Computed values

Na2Li2TeSe (R3m)
functional: PBEsol
remark: without LO-TO splitting
highest phonon wavenumber at q = 0 (without LO–TO splitting): 275 cm^-1

Ca2TiRuO6 (Pmm2)
functional: MACE-MPA-0 (machine-learned potential)
remark: without LO-TO splitting
highest phonon wavenumber at q = 0 (without LO–TO splitting): 715 cm^-1

GeSi2 (Imm2), (001) plane strained biaxially by +0.8%
functional: PET-OMAD-S (machine-learned potential)
remark: without LO-TO splitting
highest phonon wavenumber at q = 0 (without LO–TO splitting): 471 cm^-1

wurtzite GaAs (P6_3mc), uniaxial [0001] strain of +2.4%
functional: MS2
remark: without LO-TO splitting
highest phonon wavenumber at q = 0 (without LO–TO splitting): 272 cm^-1
observed: GaAs (P63mc): highest zone-centre phonon 267 cm⁻¹ (nanostructure, Raman scattering at room temperature)

sphalerite-type CdTe
functional: PBE
remark: without LO-TO splitting
highest phonon wavenumber at q = 0 (without LO–TO splitting): 132 cm^-1
observed: highest zone-centre phonon 141 cm⁻¹ (Raman scattering)

InAlPAs (P3m1), +4.5% uniaxial strain along [11-20], other dimensions held
functional: PBE
remark: without LO-TO splitting
highest phonon wavenumber at q = 0 (without LO–TO splitting): 346 cm^-1

Zr2V3N5 (R-3m)
functional: MACE-MPA-0 (machine-learned potential)
remark: without LO-TO splitting
highest phonon wavenumber at q = 0 (without LO–TO splitting): 491 cm^-1

PbZrO2Se (P4/mmm)
functional: LDA
remark: without LO-TO splitting
highest phonon wavenumber at q = 0 (without LO–TO splitting): 439 cm^-1

WNbC (R3m)
functional: PET-MAD-S 1.6 (machine-learned potential)
remark: without LO-TO splitting
highest phonon wavenumber at q = 0 (without LO–TO splitting): 626 cm^-1

L12 TaIr3 (Pm-3m), (001) plane strained biaxially by +2.25%
functional: CHGNet 0.3.0 (machine-learned potential)
remark: without LO-TO splitting
highest phonon wavenumber at q = 0 (without LO–TO splitting): 108 cm^-1

GeSi11 (Pmm2), uniaxial [010] strain of +3%
functional: GFN1-xTB (tight binding)
remark: without LO-TO splitting
highest phonon wavenumber at q = 0 (without LO–TO splitting): 438 cm^-1

ZrO2 (P4_2/nmc), (001) plane strained biaxially by +3%
functional: PBE
remark: without LO-TO splitting
highest phonon wavenumber at q = 0 (without LO–TO splitting): 596 cm^-1
observed: unstrained ZrO2 (tetragonal, P42/nmc): highest zone-centre phonon 648 cm⁻¹ (powder, Raman spectroscopy)